{"formula": "cubic BaO₃Ti", "sg": "Pm-3m, #221", "case": "-1.2% (001) biaxial strain", "xc": "r²SCAN", "atomic volume [Å³/atom]": 12.6, "experimental value": "unstrained BaO3Ti (Pm-3m): volume 12.86 Å³/atom (diffraction)"}
{"formula": "GeO₄Zr", "sg": "Pmn2₁, #31", "case": "+3% (100) biaxial strain, out-of-plane dimension fixed", "xc": "MS2", "orientationally averaged effective hole mass (harmonic average) [mₑ]": 1.990, "E(ε) − E(0) [meV atom⁻¹]": 26.72, "average in-plane stress (σxx + σyy)/2 (tensile > 0) [GPa]": 12.04}
{"formula": "AgAlCu₂", "sg": "P3m1, #156", "case": "under 7.5 GPa pressure", "xc": "EAM (force field)", "atomic volume [Å³/atom]": 13.6}
{"formula": "A15 Cr₃Ir", "case": "under uniaxial strain of +1.6% in the [110] direction", "xc": "r²SCAN", "density of states within about 0.2 eV of the Fermi energy [states/eV per atom]": 1.444, "E(ε) − E(0) [meV atom⁻¹]": 2.545, "uniaxial tensile stress (negative in compression) [GPa]": 4.098}
{"formula": "ordered Hf₀.₂₅Ti₀.₇₅N", "sg": "P4/mmm, #123", "xc": "GFN1-xTB (tight binding)", "atomic volume [Å³/atom]": 9.5}
{"formula": "ordered MoS₁.₇₅Se₀.₂₅", "sg": "Pm, #6", "case": "under uniaxial strain of +1.5% in the [010] direction", "xc": "GFN1-xTB (tight binding)", "remark": "doubtful: it relaxed to a cell whose proportions differ from the given one's by over 8%", "E(ε) − E(0) [meV atom⁻¹]": 1.664, "uniaxial tensile stress (negative in compression) [GPa]": 1.906}
{"formula": "Al₂BN₄Y", "sg": "P3m1, #156", "xc": "LDA", "orientationally averaged effective hole mass (harmonic average) [mₑ]": 0.656}
{"formula": "Sr3HfTi2O9", "sg": "P4/mmm", "xc": "LDA", "electron band mass [mₑ]": 0.61}
{"formula": "Ge₂MgO₆Te", "sg": "Fm-3m, #225", "xc": "HSE06", "calculated smallest direct gap [eV]": 3.430}
{"formula": "PbZrO3", "sg": "Amm2", "xc": "CHGNet 0.3.0 (machine-learned potential)", "frequency of the lowest Γ-point optical mode (negative values denote imaginary frequencies) [cm-1]": -36.13}
{"formula": "CrSe₂", "case": "two-dimensional crystal", "xc": "HSE06", "remark": "not the ground state", "calculated E_gap [eV]": 0.00}
{"formula": "As₂FeK₃O₈", "sg": "C2/c, #15", "xc": "r²SCAN", "calculated band gap on the k-point mesh, which may exceed the true gap (0 if below 0.1 eV) [eV]": 1.72}